Calculated properties

vacancy-ordered double perovskite Br6Cs2Sn was studied in optB88-vdW, where its volume equals 35.4 Å³/atom.
tetragonal LaOCl [P4/nmm] was studied in optB86b-vdW, where its volume equals 19.3 Å³/atom. In the lab, it shows a volume of 19.46 Å³/atom (diffraction).
demicheleite-(I) (BiIS) was studied in HSE (remark: it relaxed far from the starting structure), where its volume equals 33.8 Å³/atom. When BiIS (Pnma) is measured, the volume is 29.62 Å³/atom (diffraction).
Within LAK, Cr2O4Zn [Fd-3m] is found to have a volume of 10.6 Å³/atom. As measured, it has a volume of 10.32 Å³/atom (298 K, diffraction).